Calculations on a tetragonal In2AsTe(110) slab [P4/mmm] with DFT-r2SCAN yield an adsorption energy of intact H2O (r²SCAN) of -0.31 eV.
Calculations on an orthorhombic magnesium ruthenium boride Mg2Ru5B4(100) slab [Pbam] with DFT-r2SCAN yield an adsorption energy of intact H2O (r²SCAN) of -0.90 eV.
With DFT-r2SCAN, we obtain for trigonal gadolinium gallium germanide GdGaGe [P3m1] a rigidity modulus of 50 GPa and a tensile modulus of 123 GPa.
Calculations on orthorhombic strontium lead nitride Sr7Pb3N2 [Cmmm] with DFT-r2SCAN yield a rigidity modulus of 30 GPa and a tensile modulus of 71 GPa.
Calculations on tetragonal barium magnesium oxide BaMgO2 [P4/mmm] with DFT-r2SCAN yield a rigidity modulus of 51 GPa and a tensile modulus of 129 GPa.
With DFT-r2SCAN, we obtain for tetragonal Ti-Nb-Zn compound Ti2NbZn [I4/mmm] a volume per atom of 16.4 Å³ per atom.
Calculations on triclinic WNb2MnLi4O12 [P1] with DFT-r2SCAN yield a formation energy per atom of -2.50 eV per atom.
Calculations on AuGa3(NO2)4(NO3)16 [C2] with r²SCAN+rVV10 yield a mass density of 2.71 g/cc, a formation energy ΔEcp relative to the most competing phases of 4 meV per atom and an E_coh of 3.76 eV per atom.
Calculations on cubic gadolinium indium oxide Gd3In5O12 [Ia-3d] with BEEF-vdW (remark: the magnetic order is undecided) yield a maximum magnetic moment on an individual atom of 6.87 Bohr magnetons and a volume magnetization μ0M of 0.84 T.
Calculations on orthorhombic cesium lanthanum copper selenide CsLa2CuSe4 [Cmcm] with r²SCAN+rVV10 yield a mass density of 5.47 g/cc, a formation energy ΔEcp relative to the most competing phases of -14 meV per atom and an E_coh of 4.85 eV per atom.
Calculations on Mn9Co8CdAl18 [C2/m] with DFT-r2SCAN yield a formation energy per atom of -0.34 eV per atom.
Calculations on Sm2Ru5Ga9 [I4/mmm] with DFT-r2SCAN yield a volume per atom of 16.0 Å³ per atom. Measurements on Sm2Ru5Ga9 (I4/mmm) find a volume of 16.05 Å³/atom (293 K, diffraction).
Calculations on ScNi2Ge3 [I4/mmm] with DFT-r2SCAN yield a mass density of 6.80 g/cc, a formation energy ΔEcp relative to the most competing phases of 31 meV per atom, an E_coh of 4.66 eV per atom and a DOS at the Fermi level of 0.48 per eV per atom.
Calculations on monoclinic barium lanthanum aluminum oxide Ba6La2Al4O15 [Cc] with DFT-r2SCAN yield an electronic part of the relative permittivity (εel) of 3.75, a minimum optical phonon frequency at q = 0 of 47 cm⁻¹ and a maximum zone-center phonon frequency with LO-TO splitting of 828 cm⁻¹.
Calculations on anti-K2NiF4-type Bi2Ba4O with r²SCAN+rVV10 yield a formation energy per atom of -1.73 eV per atom.
Calculations on tetragonal potassium lithium selenide KLiSe [P4/nmm] with DFT-r2SCAN yield a rigidity modulus of 16 GPa and a tensile modulus of 41 GPa.